DFT results

compound  symmetry  case  theory  result  measured
Mg3ZnSe4  Cm  -  HSEsol  formation energy -1.26 eV/atom  -
SO2  Aea2  -  diffusion Monte Carlo on cohesion (with LDA's fixed nodes, against r²SCAN+rVV10)  change in cohesive energy on going from DFT to diffusion QMC -0.23 eV/atom  -
Sr2CdP2  Cmc21  -  DD-r²SCANH with spin-orbit coupling  theoretical band-gap energy 1.88 eV  -
Tl2PtBr4  P4/mmm  -  r²SCAN+rVV10  net spin moment 0.00 μB per atom  -
Hg2GeSe4  I-4  -  HSE06  theoretical smallest direct band-gap energy Eg,dir 1.25 eV  band gap = 1.17 eV (powder, UV-vis diffuse reflectance)
Sc3Co4Al  P4/mmm  -  r2SCAN  ρ_calc 5.70 g/cc; formation energy ΔEcp relative to the most competing phases 41 meV per atom; cohesive energy per atom 4.64 eV/atom; total DOS at the Fermi energy 0.20 per eV per atom  -
Mn2FeTaO6  R-3  -  r2SCAN  maximum local magnetic moment 4.09 Bohr magnetons; μ_0M_s 0.00 T; energy gain of the FM state over the most stable alternative spin configuration -210 meV per magnetic atom  -
MnTeO5  P-1  -  r²SCAN+U  ρ_calc 6.01 g/cc; formation energy ΔEcp relative to the most competing phases 90 meV per atom  -
MoMn2Ga2  I4/mmm  -  r2SCAN  net spin moment 0.00 μB per atom  -
ordered YMg0.5Cd0.5  Fm-3m  non-spin-polarized  r2SCAN  ρ_calc 4.88 g/cc; cohesive energy per atom 3.00 eV/atom; total DOS at the Fermi energy 1.05 per eV per atom  -
ordered Ga0.5Al0.5Te  P63mc  -  r²SCAN+D4  net spin moment 0.00 μB per atom  -
RbPO3  Cmc21  -  PBE  ρ_calc 2.90 g/cc; formation energy ΔEcp relative to the most competing phases 10 meV per atom; cohesive energy per atom 4.97 eV/atom  -
LaIr2B2C  I4/mmm  -  PBE  formation energy -0.56 eV/atom  -
Co6H  C2/m  -  r2SCAN  formation energy 0.05 eV/atom  -
Ba2CrRuO6  P-6m2  -  r²SCAN+U  ρ_calc 6.46 g/cc  -
CuTaS3  Cmcm  -  r2SCAN  formation energy -0.81 eV/atom  -